Computed values

Q: What does HSE06 give for MgLaGe$_2$ (P4/mmm)?
A: The Debye temperature from elastic constants is 301.8 K.

Q: What does r2SCAN+SOC give for MgZrCu (P4/nmm) (fixed MgZrAg cell)?
A: The DOS within ~0.2 eV of E$_F$ is 0.415 states/eV per atom.

Task: estimate the PBEsol result for Hf$_3$Ru$_2$Pt (P4/mmm) (fixed Hf$_3$Ru$_2$Ni cell).
Answer: lowest optical phonon frequency at Γ (imaginary shown as negative) 67.35 cm-1

Q: What does r2SCAN give for ordered In$_{0.75}$Ga$_{0.25}$As$_{0.75}$Sb$_{0.25}$ (Pm) (-0.75% [001] uniaxial strain) (remark: without LO-TO splitting)?
A: The top zone-centre optical mode is 224 cm-1.

Task: estimate the LDA result for CsTlInNbTe$_4$ (I222).
Answer: electron effective mass m* 0.84 m0

Task: estimate the PET-MAD-S 1.6 (machine-learned potential) result for ordered CaAg$_4$Zn$_{0.5}$Hg$_{0.5}$ (P$\bar{6}$m2).
Answer: E$_f$ -0.16 eV/atom

Task: estimate the r2SCAN result for ScTi$_2$Al$_4$ (I4/mmm).
Answer: theoretical energy band gap 0.00 eV

Task: estimate the r2SCAN result for TiNb$_2$Mn$_3$ (P4/mmm) (-0.5% [100] uniaxial strain).
Answer: total magnetic moment per atom 0.08 μB/atom

Task: estimate the r2SCAN result for sodium tetrathiophosphate (Pmn2$_1$).
Answer: static relative permittivity 5.5

Q: What does PBEsol give for Zn$_4$Si (Cmmm) (remark: without LO-TO splitting)?
A: The top zone-centre optical mode is 292 cm-1.

Task: estimate the PBEsol+D3 result for NaLiSrBr4 (Cm).
Answer: E$_f$ -2.00 eV/atom

Task: estimate the AM05 result for Sc$_2$HgIn (Fm$\bar{3}$m) (remark: without LO-TO splitting).
Answer: top zone-centre optical mode 198 cm-1

Q: What does r2SCAN give for Li3Sc3Ag3Al2Ga (Imm2)?
A: The E$_f$ is -0.38 eV/atom.

Task: estimate the PBEsol result for CoMo$_3$ (Immm) (-0.5% [001] uniaxial strain).
Answer: atomic volume 14.2 Å³/atom

Q: What does PBEsol give for BaAg$_2$Br$_8$ (I422) (+1% [110] uniaxial strain)?
A: The lowest optical phonon frequency at Γ (imaginary shown as negative) is 34.14 cm-1.

Task: estimate the GW (G₀W₀@HSE06) result for AgAlO2 (I-42d).
Answer: theoretical minimum direct energy gap 3.427 eV

Q: What does r2SCAN give for GaB$_3$Sb$_2$As$_2$ (Cm)?
A: The atomic volume is 18.0 Å³/atom.

Q: What does r2SCAN give for LaFe$_2$Ge$_2$ (I4/mmm) (-0.8% [100] uniaxial strain)?
A: The cell parameter along the c axis is 10.13 angstrom, the crystallographic density D$_x$ is 7.679 g cm⁻³, the mean nearest-neighbour distance is 2.503 angstrom, the distance from iron to the closest atom in its first coordination shell is 2.317 angstrom, the distance from iron to the furthest atom in its first coordination sphere is 2.325 angstrom and the mean strain normal to the load axis is 0.259 %.
Measurements on unstrained LaFe2Ge2 (CeAl2Ga2 type, I4/mmm) find a = 4.11, c = 10.581 Å.

Q: What does PBEsol give for EuMn$_2$As$_2$ (P$\bar{3}$m1) (remark: not the ground state)?
A: The atomic volume is 18.4 Å³/atom.

Q: What does r2SCAN give for Ga$_2$AlPAs$_2$ (P3m1) (ε$_{biax}$ = +0.75% in the (0001) plane)?
A: The atomic volume is 22.2 Å³/atom.

Q: What does PET-MAD-S 1.6 (machine-learned potential) give for Sr$_2$PdAuN (P4/mmm)?
A: The single-crystal elastic constant C44 is 24.93 GPa, the ν (Hill average) is 0.269, the polycrystalline P-wave velocity is 3.935 km/s, the polycrystalline transverse sound velocity is 2.212 km/s and the Debye temperature from elastic constants is 260.0 K.

Q: What does HSE06 give for Ag2ZnSnTe4 (I-4) (+2.25% biaxial strain in the (001) plane)?
A: The atomic volume is 32.9 Å³/atom.

Task: estimate the r2SCAN+rVV10 result for NbMoSSe$_3$ (P3m1) (remark: doubtful: it includes the strain energy of another functional's geometry).
Answer: E$_f$ -0.94 eV/atom

Task: estimate the MACE-MPA-0 (machine-learned potential) result for Sr$_2$PtCu (R3m).
Answer: Voigt–Reuss–Hill shear modulus 11.05 GPa, Young's modulus (Voigt–Reuss–Hill average) 28.36 GPa, single-crystal elastic constant C11 57.17 GPa, single-crystal elastic constant C12 27.82 GPa, single-crystal elastic constant C13 7.07 GPa and single-crystal elastic constant C33 24.90 GPa

Q: What does HSE06 give for W$_2$AlC (P6$_3$/mmc)?
A: The DOS within ~0.2 eV of E$_F$ is 0.408 states/eV per atom.

Q: What does PBEsol+DMFT give for Sr$_2$Li$_2$CoO$_2$S$_2$ (I4/mmm) (+1.5% [001] uniaxial strain)?
A: The largest long-lived d-shell local moment in the paramagnetic state is 2.797 Bohr magnetons and the maximum short-time (τ = 0) d-shell moment is 2.845 Bohr magnetons.

Task: estimate the r2SCAN result for ordered In$_{0.5}$Al$_{0.5}$As$_{0.75}$Sb$_{0.25}$ (Amm2).
Answer: lowest optical phonon frequency at Γ (imaginary shown as negative) 40.08 cm-1, lattice thermal conductivity at 300 K, averaged over x, y and z 17.85 W/m-K and Tr(κ$_L$)/3 at 300 K with zero isotopic mass variance 17.94 W/m-K

Task: estimate the PET-MAD-S 1.6 (machine-learned potential) result for MgSnPAs (I2$_1$2$_1$2$_1$).
Answer: bulk modulus K 55 GPa

Q: What does r2SCAN give for TiPdNiGa (F-43m)?
A: The lattice parameter a is 6.042 angstrom, the crystallographic density D$_x$ is 8.514 g cm⁻³ and the mean nearest-neighbour distance is 2.616 angstrom.

Task: estimate the PBEsol0 result for SrLa2TiO6 (R-3).
Answer: theoretical minimum direct energy gap 5.681 eV

Q: What does B1WC give for stishovite (silicon(IV) oxide) (-3% [100] uniaxial strain)?
A: The theoretical minimum direct energy gap is 7.535 eV.
Measurements on unstrained SiO2 (P42/mnm) find an optical gap of 8.75 eV (single crystal, 290 K, optical absorption threshold).

Task: estimate the r2SCAN+D3(BJ) result for CaCd$_3$F$_4$Cl$_4$ (Pm).
Answer: highest phonon frequency at q = 0 for the cell used in the calculation 369.0 cm-1 and ΔH$_{mix}$ relative to CdFCl (R$\bar{3}$m) and CaFCl (R$\bar{3}$m) -2.276 meV per atom